Calculated properties

N2TiW in P-6m2, under biaxial strain of -1% in the (0001) plane; PBEsol+SOC; average band velocity magnitude at E_F 2.324 10⁵ m/s
BiGe2KO6 in I-42m, fixed KBiHf2O6 cell; GGA-PBEsol; computed smallest direct gap 0.314 eV
HfSe8Sn3 in I-42m; GGA-PBEsol; theoretical density 6.473 g/cm³; mean NN distance 2.639 Å; unit-cell edge length a 6.394 Å; lattice constant c 14.64 Å; mean radius of the first coordination shell around the tin site 2.863 Å
ordered Sc0.5Al0.5N in R-3m; SCAN (remark: doubtful: it includes the strain energy of another functional's geometry); enthalpy of formation -1.7 eV per atom
TiSi in Cmmm; GGA-PBE; mean atomic volume 15 A^3/atom
ordered W0.5Mo0.5S2, two-dimensional (2D) nanosheet, -0.75% in-plane uniaxial strain perpendicular to the shortest lattice vector; PET-OMAD-S (machine-learned potential); energy difference ΔE with respect to the unstrained lattice 0.608 meV/atom; uniaxial membrane stress (negative in compression) -0.906 N/m
Mn3O6S in R3; GGA-PBEsol; maximum site-projected spin moment 4.376 μB
OSiZr in P4/nmm; PW91; near-Fermi-level density of states (DOS, window half-width ≈ 0.2 eV) 0.178 states/eV per atom
NaSe2V in R-3m; GGA-PBE; near-Fermi-level density of states (DOS, window half-width ≈ 0.2 eV) 1.086 states/eV per atom; average band velocity magnitude at E_F 0.915 10⁵ m/s; spin polarization ratio near the Fermi energy 100 %; maximum site-projected spin moment 2.470 μB
CoZrH3 in Cmcm, spins alternating (001) planes; rev-vdW-DF2; magnetic moment per atom 0.0 μB/atom
GaAl5Sb3As3 in Pm, +1.5% uniaxial strain along [001], other dimensions held; PET-MAD-S 1.6+D3(BJ) (machine-learned potential); energy difference ΔE with respect to the unstrained lattice 2.147 meV/atom; tension-positive uniaxial stress 1.757 GPa
gamma-GeMg2O4, (110) biaxial strain, ε_∥ = +2%, ε_⊥ = 0; LDA; energy difference ΔE with respect to the unstrained lattice 9.843 meV/atom; direction-averaged in-plane stress σ_ip (positive for tension) 7.598 GPa
cubic perovskite I3PbRb; GGA-PBE; mean atomic volume 52 A^3/atom
MnSb2FeO6 in C2/c; PBE+U; computed k-mesh bandgap (can be wider than the actual bandgap, values under 0.1 eV given as 0) 0.56 eV
LaCrGe3 in P63/mmc, -3% biaxial strain in the (0001) plane; PW91; magnetic moment per atom 0.3 μB/atom; vs experimental value: unstrained LaCrGe3 (hexagonal, P63/mmc): saturation moment per atom = 0.25 μB
BiSbSe3 in Cm, external pressure of 4.5 GPa; PBE+D3(BJ); distance from selenium to the furthest atom in its first coordination sphere 3.010 Å; volume strain ε_V -9.654 %